According to HSE06, Hf₂IrNi₃ (space group R3̄m) has a theoretical band gap of 0.0 eV. According to PBEsol, La₂RuP (space group Amm2) has a Poisson's ratio (Hill average) of 0.355, a longitudinal speed of sound in a polycrystal of 3.782 km/s, a transverse speed of sound in a polycrystal of 1.795 km/s and an elastic Debye temperature of 211.8 K. According to PET-OMat-S (machine-learned potential), SrH₂PbO₂BrCl (space group Cm) (+1% uniaxial strain along [100]) has an energy relative to the unstrained cell of 0.147 meV/atom and a uniaxial stress, positive in tension of 0.225 GPa. At the r2SCAN level, Ga₅NP₃As (space group Imm2) shows a mean electron mass of 0.12 electron masses. According to PBEsol, PdCo₃Si₄ (space group R3) has a density of states within about 0.2 eV of the Fermi level of 0.432 states/eV per atom, a shear modulus (Hill average) of 93.66 GPa, a Young's modulus (Hill average) of 246.6 GPa, an elastic constant C11 of 350.1 GPa, an elastic constant C12 of 155.9 GPa and an elastic constant C13 of 159.0 GPa. At the PBEsol level, Mg₂Cd₄TeSSe₄ (space group C2/m) (-1.5% biaxial strain in the (001) plane) shows a volume of 22 Å³ per atom. According to r2SCAN, Pb₂O₃ (lead sesquioxide) (space group P2₁/c) (+2% uniaxial strain along [100]) has a volume of 16 Å³ per atom. In the lab, unstrained Pb2O3 (P21/c) shows a volume of 15.28 Å³/atom (diffraction). According to LAK, AgAu (space group Pmma) has a density of states within about 0.2 eV of the Fermi level of 0.230 states/eV per atom and a mean Fermi velocity of 13.01 10⁵ m/s. At the r2SCAN level, KLiS (space group P6̄m2) shows an energy of formation of -1.4 eV per atom. At the PBEsol level, ZrRuAu2 (space group P4/mmm) shows a density of states within about 0.2 eV of the Fermi level of 0.175 states/eV per atom, a mean Fermi velocity of 3.922 10⁵ m/s, a shear modulus (Hill average) of 81.85 GPa, a Young's modulus (Hill average) of 216.5 GPa, an elastic constant C11 of 287.1 GPa and an elastic constant C12 of 165.3 GPa. At the HSE06 level, ordered Sr₀.₅Ca₀.₅PbO₃ (space group Pmc2₁) shows an energy of formation of -1.7 eV per atom. According to SevenNet-0 (machine-learned potential), YInSe₃ (space group R3c) has an elastic constant C44 of 12.14 GPa, a Poisson's ratio (Hill average) of 0.388, a longitudinal speed of sound in a polycrystal of 3.691 km/s, a transverse speed of sound in a polycrystal of 1.578 km/s and an elastic Debye temperature of 174.3 K.